{"compound": "Bi2Se3", "space_group": "Immm", "method": "r2SCAN+rVV10", "volume per atom [Å3/atom]": 30.4, "experimental value": "Bi2Se3 (R-3m): volume 28.38 Å³/atom (diffraction)"}